monoclinic Hg3PtO2Br2 (space group #15) was studied in r2SCAN+D4, where its atomic volume equals 20.3 Å³/atom.
Within r2SCAN, tetragonal cesium iron ruthenium arsenide (CsFeRuAs2) (space group #129) is found to have a maximum on-site magnetic moment of 2.90 μ_B, a magnetic polarization J of 0.00 T, a spin polarization ratio at the Fermi energy (absolute value) of 0.0 % and an energetic preference for ferromagnetism over the lowest-lying alternative ordering of -365 meV per magnetic atom.
Experimentally, GeTe (R3m) has a density of 6.2 g/cm³ (rhombohedral, low-temperature, experimental density). alpha-GeTe (space group R3m) was studied in LDA, where its crystallographic density Dx equals 6.50 g/cm³.
Within r2SCAN, CaCd2Fe(SO4)4 (space group Pm) is found to have a formation energy per atom of -1.71 eV atom⁻¹.
In the lab, Co0.5Mn0.5B (alloy, Pnma) shows a saturation moment per atom of 0.4245 μB (VSM). Within r2SCAN, MnCoB2 (space group P21/m) is found to have a magnetic moment per atom of 0.00 μ_B/atom.
EuSn (space group Cmcm) was studied in r2SCAN, where its crystallographic density Dx equals 6.97 g/cm³, its energy of cohesion equals 3.53 eV atom⁻¹ and its DOS(EF) equals 0.68 per eV per atom.
In experiments on LiTaO3 (R3c), the volume is 10.57 Å³/atom (293 K, diffraction). Within PBE, ferroelectric LiTaO3 (space group #161) is found to have an atomic volume of 10.8 Å³/atom.
Within r2SCAN, tetragonal rubidium scandium titanium oxide (RbScTiO4) (space group #82) is found to have a crystallographic density Dx of 2.79 g/cm³, a signed distance to the hull of all other phases (positive above) of 127 meV per atom and an energy of cohesion of 6.09 eV atom⁻¹.
K3NbSe4 (space group I-43m) was studied in PBE, where its formation energy per atom equals -1.11 eV atom⁻¹.
Within r2SCAN, rhombohedral Ta3NbOs4Ga2 intermetallic (space group #166) is found to have a theoretical band-gap energy of 0.00 eV.
Li2NiBN (space group P4/nmm) was studied in PBE, where its atomic volume equals 8.9 Å³/atom.
In the lab, Na2GeO3 (Cmc21) shows a density of 3.31 g/cm³ (orthorhombic). orthorhombic Na2GeO3 (space group #36) was studied in r2SCAN, where its crystallographic density Dx equals 3.35 g/cm³, its signed distance to the hull of all other phases (positive above) equals -60 meV per atom and its energy of cohesion equals 4.37 eV atom⁻¹.
Within r2SCAN+rVV10, monoclinic rubidium potassium holmium fluoride (Rb2KHoF6) (space group #14) is found to have a K0 of 38 GPa.
gamma-SnF2 (space group #92) was studied in HSE06, where its theoretical band-gap energy equals 4.17 eV.
Within r2SCAN, monoclinic potassium lutetium fluoride (KLuF4) (space group #11) is found to have a magnetic moment per atom of 0.00 μ_B/atom.
monoclinic lithium cadmium aluminum sulfide (LiCd2AlS4) (space group #6) was studied in HSEsol, where its theoretical lowest direct bandgap equals 2.43 eV, its crystallographic density Dx equals 3.68 g/cm³ and its signed distance to the hull of all other phases (positive above) equals 52 meV per atom.
cubic magnesium palladium telluride (MgPdTe) (space group #216) was studied in r2SCAN, where its elastic shear modulus equals 24 GPa and its Young's modulus of elasticity equals 66 GPa.
heazlewoodite-type Ni3Se2 was studied in r2SCAN, where its elastic shear modulus equals 54 GPa and its Young's modulus of elasticity equals 140 GPa.
Within r2SCAN, rhombohedral zirconium niobium aluminum carbide (Zr2Nb4Al4C9) (space group #166) (treated as non-magnetic) is found to have an atomic volume of 11.6 Å³/atom.
Experiment gives AgVO3 (C2/c) a volume of 14.08 Å³/atom (diffraction). AgVO3 (space group I-4m2) was studied in PBE, where its atomic volume equals 21.0 Å³/atom.
Within r2SCAN, tetragonal lithium ruthenium zinc phosphide (Li3Ru2ZnP3) (space group #129) is found to have an atomic volume of 15.6 Å³/atom.
Experiment gives BeCl2 (phase not stated) a formation enthalpy of -490.4 kJ/mol (298.15 K). Within r2SCAN0, BeCl2 (space group I213) is found to have a formation energy per atom of -1.66 eV atom⁻¹.
Experimentally, BaHfN2 (P4/nmm) has a smallest direct gap of 2.18 eV (298 K, diffuse reflectance). tetragonal barium hafnium nitride (BaHfN2) (space group #129) (start: r²SCAN) was studied in G0W0@r2SCAN, where its smallest direct quasiparticle gap from G0W0 on top of r2SCAN equals 2.64 eV.
infinite-layer CaCuO2 was studied in HSE06, where its atomic volume equals 11.8 Å³/atom.